Computed values

Within r²SCAN+rVV10, BiCl2F (#62) is found to have a volume of 22.1 Å3/atom. Experimentally, BaTeO3 (P21/m) has a smallest direct gap of 3.8 eV (powder, diffuse reflectance). BaTeO3 (#160) was studied in HSE06, where its calculated min. direct gap equals 2.86 eV. In the lab, K2TiF6 (P-3m1) shows a volume of 14.63 Å³/atom (diffraction). Within r²SCAN+rVV10, K2TiF6 (#164) is found to have a volume of 13.9 Å3/atom. Within r²SCAN+rVV10, BaAlGeF (#129) is found to have a formation energy per atom of -1.93 eV atom⁻¹. Within r²SCAN, L12 Fe3Pt is found to have a spin polarisation P of the electric current of 42 %, a lowest plasma frequency ω_p along any direction of 6.18 eV, a largest principal plasma frequency of 6.18 eV, a resistivity scaling figure of merit ρ_0 × λ of 8.1 10⁻¹⁶ Ω m², a minimum ρλ over the transport axes of 8.1 10⁻¹⁶ Ω m² and a resistivity–mean free path product along the least favorable axis of 8.1 10⁻¹⁶ Ω m². As measured, PdH (NaCl type, Fm-3m) has a superconducting temperature of 9 K (approximate value). PdH (#160) was studied in anisotropic Eliashberg theory in PBEsol, where its critical temperature within the anisotropic Migdal–Eliashberg formalism equals 38.0 K. Within r²SCAN, fluorite ThO2 is found to have a calculated Kane energy E_P of the lowest direct interband transition of 0.01 eV. As measured, PdTe (P63/mmc) has a volume of 21.17 Å³/atom (diffraction) and a formation enthalpy of -37.7 kJ/mol, or -0.195 eV/atom (kotulskite, 298.15 K). Within LDA, NiAs-type PdTe (compare: mixture) is found to have a V_0 (LDA) of 20.53 Å3/atom and a formation energy in the local density approximation of -0.379 eV atom⁻¹. LiCuAs2 (#14) was studied in r²SCAN, where its calculated band gap equals 0.00 eV. As measured, NaVO3 (C2/c) has a formation enthalpy of -1150 kJ/mol. NaVO3 (#6) was studied in r²SCAN, where its formation energy per atom equals -2.44 eV atom⁻¹. Within r²SCAN+rVV10, K2MgSe2 (#72) is found to have a low-frequency dielectric constant of 7.1. Within PET-MAD, harmonic (on a structure that the potential relaxed and DFT didn't), Na2Ag2BaSe3 (#115) (element: Ba) is found to have a frequency of the softest zone-centre optic mode with a machine-learning interatomic potential (negative when imaginary) of 38 cm^-1, a ML-potential frequency of the top Gamma-point phonon excluding the LO shift of 233 cm^-1, a lowest vibrational wavenumber among modes that double the unit cell (machine-learned force field, negative when imaginary) of 15 cm^-1, an imaginary soft-mode frequency from an ML potential (most negative value, 0 if none) of 0 cm^-1, a maximum phonon frequency (machine-learning potential) of 247 cm^-1 and a first moment of the normalised phonon DOS from a machine-learned potential of 118 cm^-1.